First-principles data

According to r2SCAN, AgInTe2 [R3m] has a mean atomic volume of 34 Å³/atom. Measurements on AgInTe2 (I-42d) find a volume of 33.02 Å³/atom (diffraction).
According to r2SCAN, intermetallic ScAgPb [F-43m] has a mean atomic volume of 24 Å³/atom.
At the LDA level, H2As2ZrO6 [P-3m1] shows a mean atomic volume of 13 Å³/atom.
At the PBEsol level, TaMoVCrC2 [P4mm] (-2% uniaxial strain along [110]) shows a mean atomic volume of 11 Å³/atom.
At the PBEsol level, intermetallic ZrWFe2 [P4/mmm] shows a mean atomic volume of 14 Å³/atom.
At the PET-MAD-S 1.6 (machine-learned potential) level, RaMg2Se3 (radium magnesium selenide) [Immm] shows a mean atomic volume of 27 Å³/atom.
At the PET-OMat-S+D3(BJ) (machine-learned potential) level, Ga5P2As2Sb [R3m] (at 3 GPa) shows a mean atomic volume of 22 Å³/atom.
At the r2SCAN+SOC level, YNi2Si2 (yttrium nickel silicide) [I4/mmm] (+1% biaxial strain in the (110) plane) shows a mean atomic volume of 15 Å³/atom. Experiment gives unstrained YNi2Si2 (I4/mmm) a volume of 14.97 Å³/atom (diffraction).
According to MACE-MPA-0 (machine-learned potential), MnPd3O6 (manganese palladium oxide) [Cmmm] has a mean atomic volume of 12 Å³/atom.
At the r2SCAN level, La6MnZnN2 [I4/mmm] (remark: doubtful) shows a mean atomic volume of 25 Å³/atom.
At the PBEsol level, intermetallic Ba2MgIn3 [Cm] (at 1.5 GPa) shows a mean atomic volume of 30 Å³/atom.
At the PBEsol level, intermetallic Ti2IrAl2 [P-1] (remark: doubtful: it relaxed to a cell whose proportions differ from the given one's by over 8%) shows a mean atomic volume of 15 Å³/atom.
According to r2SCAN, intermetallic TiCoIrAl [Pmmm] has a mean atomic volume of 14 Å³/atom.
According to PBEsol, GaAlP2 (gallium aluminum phosphide) [R3m] (at 3 GPa) has a mean atomic volume of 20 Å³/atom.
At the PET-OMat-S (machine-learned potential) level, intermetallic NiSn2Pb2 [Immm] shows a mean atomic volume of 26 Å³/atom.
According to HISS, Ba2ZrMnO6 [Fm-3m] (remark: not the ground state) has a mean atomic volume of 13 Å³/atom.